Calculations on Be$_{2}$MoC$_{2}$ (space group P$\bar{3}$m1, No. 164) with DFT (PBE) yield a ρ of 5.57 g/cm³, an E$_{compound}$ − E$_{competing}$ phases of 124 meV per atom, a cohesion energy of 5.97 eV/atom and an electronic DOS g(E$_{F}$) of 0.19 per eV per atom. Calculations on Ni$_{5}$CoFeMn (space group Pmmm, No. 47) with DFT (r2SCAN) yield a ρ of 8.74 g/cm³, an E$_{compound}$ − E$_{competing}$ phases of 28 meV per atom, a cohesion energy of 4.63 eV/atom and an electronic DOS g(E$_{F}$) of 0.46 per eV per atom. When TlCl (Pm-3m) is measured, the smallest direct gap is 3.42 eV, the band gap is 3.22 eV (indirect) and the density is 7 g/cm³ (cubic, 293 K). Calculations on B2 thallium(I) chloride with r²SCANh yield a theoretical minimum direct band gap of 3.02 eV, a theoretical band-gap energy (incl. SOC) of 2.51 eV, a ρ of 7.04 g/cm³ and an E$_{compound}$ − E$_{competing}$ phases of -192 meV per atom. With hybrid DFT (HSE06), we obtain for Ca2MgCu3As3 (space group P63/mmc) a theoretical E$_{g}$ of 0.4 eV. Experimentally, Ga5Mn2 (P4/mbm) has a saturation moment per atom of 0.3871 μB (magnetisation measurement). Calculations on Ga$_{5}$Mn$_{2}$ (space group P4/mbm, No. 127) with DFT (r2SCAN) (remark: the magnetic order is undecided) yield a net spin moment of 0.7 μB per atom. Calculations on RhIn (space group P6/mmm) with DFT (r2SCAN) yield a maximum local moment m$_{max}$ of 0.28 μB, a saturation magnetisation μ_0M_s of 0.00 T, a magnitude of the spin polarization at the Fermi level of 0.0 % and a FM stabilisation energy against the most favourable competing order of -9 meV per magnetic atom. Calculations on VP$_{2}$O$_{7}$ (space group Fdd2, No. 43) with DFT (PBE) yield a ρ of 2.75 g/cm³, an E$_{compound}$ − E$_{competing}$ phases of 20 meV per atom and a cohesion energy of 5.60 eV/atom. Calculations on Ag$_{3}$TcCs$_{4}$P$_{4}$ (space group P$\bar{4}$3m, No. 215) with DFT (r2SCAN) yield a net spin moment of 0.0 μB per atom. With DFT (r2SCAN), we obtain for Be$_{2}$SrTeO$_{6}$ (space group R$\bar{3}$, No. 148) a heat of formation of -2.3 eV/atom. With DFT (r2SCAN), we obtain for K$_{2}$CmF$_{6}$ (space group Immm, No. 71) a bulk elastic modulus of 44 GPa. Calculations on Pt$_{2}$ThLu (space group Amm2, No. 38) with DFT (r2SCAN) yield a ρ of 14.59 g/cm³, an E$_{compound}$ − E$_{competing}$ phases of -9 meV per atom, a cohesion energy of 6.76 eV/atom and an electronic DOS g(E$_{F}$) of 0.71 per eV per atom. Calculations on Co$_{2}$Rb$_{2}$O$_{5}$ (space group R$\bar{3}$m, No. 166) with r²SCAN+U yield a ρ of 3.97 g/cm³. With r²SCAN+rVV10, we obtain for RhTeI (space group P3m1, No. 156) a ρ of 7.13 g/cm³, an E$_{compound}$ − E$_{competing}$ phases of 25 meV per atom and a cohesion energy of 3.65 eV/atom. With r²SCAN+U+rVV10, we obtain for TaCr$_{2}$O$_{6}$ (space group C2/m, No. 12) a maximum local moment m$_{max}$ of 2.17 μB, a saturation magnetisation μ_0M_s of 0.00 T and a FM stabilisation energy against the most favourable competing order of -2 meV per magnetic atom. Calculations on CoNaGeO$_{4}$ (space group P$\bar{1}$, No. 2) (no spin) with DFT (r2SCAN) yield a V/N of 11 Å³/atom. With hybrid DFT (HSE06), we obtain for ThAsO$_{4}$Cl (space group C2/m, No. 12) a theoretical minimum direct band gap of 5.66 eV.